{"compound": "trigonal RbCaSbI₆", "space_group": "P312", "method": "PET-OMAD-S (machine-learned potential)", "remark": "without LO-TO splitting", "top zone-centre optical mode [cm-1]": 185}
{"compound": "tetragonal ordered W₀.₅Mo₀.₅Ge₀.₇₅Si₁.₂₅", "space_group": "P4mm", "method": "DFT (PBEsol)", "bulk modulus B0 [GPa]": 210}
{"compound": "hexagonal YAu₄Sn", "space_group": "P6/mmm", "method": "PET-OMat-S (machine-learned potential)", "volume per atom [Å^3/atom]": 21.2}
{"compound": "orthorhombic Li₃TaSe₂Te₂", "space_group": "Cmm2", "method": "DFT (r2SCAN)", "remark": "doubtful", "hole conductivity effective mass (directional harmonic mean) [m₀]": 1.206}
{"compound": "tetragonal MgRh₂NiC", "space_group": "P4/mmm", "system": "-0.8% biaxial strain parallel to (110)", "method": "HISS", "near-Fermi-level density of states (DOS, window half-width ≈ 0.2 eV) [states/eV per atom]": 0.075, "E(ε) − E(0) [meV/atom]": 1.953, "average in-plane stress (σxx + σyy)/2 (tensile > 0) [GPa]": -3.297}
{"compound": "hexagonal TaRhFe", "space_group": "P6₃/mmc", "method": "DFT (r2SCAN)", "remark": "without LO-TO splitting", "top zone-centre optical mode [cm-1]": 280}
{"compound": "orthorhombic ordered GaP₀.₂₅Sb₀.₇₅", "space_group": "Cmmm", "method": "DFT (PBEsol)", "remark": "without LO-TO splitting", "top zone-centre optical mode [cm-1]": 202}
{"compound": "tetragonal magnesium sulfide (MgS)", "space_group": "P4₂/mnm", "method": "hybrid DFT (HSE06)", "computed energy band gap [eV]": 4.53}
{"compound": "orthorhombic Rb₂AuBi", "space_group": "Cmcm", "system": "same cell size and shape as Rb₂AgBi", "method": "hybrid DFT (HSE06)", "lowest zone-centre optic mode frequency (negative when imaginary) [cm-1]": 24.03}
{"compound": "orthorhombic Cs₂NaInBr₃Cl₃", "space_group": "Fmm2", "method": "TM", "remark": "doubtful: the cell and its end members may not have kept one structure", "mixing energy relative to Cs₂NaInCl₆ and Cs₂NaInBr₆ in the Fm3̄m structure [meV/atom]": 5.714}
{"compound": "ZnPd3Cu4", "space_group": "Im-3m", "method": "PET-OMat-S (machine-learned potential)", "formation energy from the elements [eV atom⁻¹]": -0.16}
{"compound": "SrZnO2", "space_group": "R-3m", "system": "+2% biaxial strain in the (10-10) plane", "method": "DD-RSH-CAM+SOC", "computed energy band gap [eV]": 5.48, "observed": "SrZnO2 (Pnma): band gap 3.95 eV (nanostructure, optical absorption edge)"}
{"compound": "monoclinic Bi₂AsP₅S₁₂", "space_group": "Pm", "method": "PET-MAD-S 1.6+D3(BJ) (machine-learned potential)", "formation energy from the elements [eV atom⁻¹]": -0.20}
{"compound": "orthorhombic OsCu₅", "space_group": "Cmmm", "method": "DFT (r2SCAN)", "volume per atom [Å^3/atom]": 12.0}
{"compound": "tetragonal Sc₄PdHg", "space_group": "P4/mmm", "method": "hybrid DFT (HSE06)", "bulk modulus B0 [GPa]": 78}
{"compound": "orthorhombic aluminum niobate (AlNbO₄)", "space_group": "Cmmm", "system": "-1.5% [100] uniaxial strain", "method": "DFT (PBEsol)", "remark": "without LO-TO splitting", "top zone-centre optical mode [cm-1]": 850}